Computed values

According to RPBE, Eu2W3O12 (space group C2/c) has a formation energy of -2.31 eV/atom. At the PBE0 level, PbCuAsS3 (space group Pmn21) (remark: of the electrons alone, at long wavelengths) shows a refractive index of 2.67 and a birefringence of 0.135. According to RPBE, AuBe5-type ZrNi5 has a spin moment of Zr of 0.04 μB and a spin moment of Ni of 0.35 μB. At the HSE06+D3 level, frankdicksonite (barium difluoride) shows a calculated band gap of 8.87 eV. When it is measured, the band gap is 10.5 eV. According to r²SCAN+D4, HfAg (space group P4/nmm, no. 129) has a volume of 19.2 Å³/atom. At the rev-vdW-DF2 level, alpha-germanium(II) sulfide shows a lattice constant a of 10.566 Å, a lattice constant b of 3.680 Å and a lattice constant c of 4.305 Å. In experiments on GeS (Pnma), a = 10.47, b = 3.64, c = 4.3 Å (295 K, on the paper's own axes). At the HSE06, corrected for spin-orbit coupling level, lorándite TlAsS2 shows a calculated least direct gap of 2.42 eV. In experiments on it, the band gap is 1.8 eV (lorandite). According to BEEF-vdW, Nb4AlC3 MAX phase has an isotropic shear modulus of 147 GPa, an isotropic Young's modulus of 360 GPa, an isotropic Poisson's ratio of 0.222, an elastic constant C11 of 421 GPa, an elastic constant C12 of 122 GPa and an elastic constant C13 of 128 GPa. Experimentally, it has a shear modulus of 127 GPa (413 MAX phase), a Young's modulus of 306 GPa and a Poisson's ratio of 0.2 (413 MAX phase). At the r²SCAN+D4 level, gadolinium calcium oxoborate (space group Cm, no. 8) shows a formation energy of -3.25 eV/atom. According to PBE, 7M-calcium pyrotantalate has a volume of 13.2 Å³/atom. In the lab, Ca2Ta2O7 (Fd-3m) shows a volume of 12.67 Å³/atom (diffraction). According to revPBE, antifluorite diberyllium carbide has a calculated least direct gap of 4.16 eV. According to SCAN, C14 HfAl2 has a volume of 16.9 Å³/atom. At the MS2 level, Ta2AlC MAX phase shows a formation energy of -0.52 eV/atom. According to PBE, orthophosphoric acid (space group P21/c, no. 14) has a volume of 11.5 Å³/atom. Experimentally, H3PO4 (P21/c) has a volume of 9.25 Å³/atom (295 K, diffraction). According to LDA, gillespite I (BaFeSi4O10) has an elastic constant C33 of 98.5 GPa, an elastic constant C44 of 20.6 GPa and an elastic constant C66 of 44.6 GPa. According to BEEF-vdW, aluminum oxide chloride (space group Pmmn, no. 59) has a formation energy of -2.41 eV/atom. As measured, it has a formation enthalpy of -794.8 kJ/mol, or -2.746 eV/atom (powder, 298 K, solution calorimetry).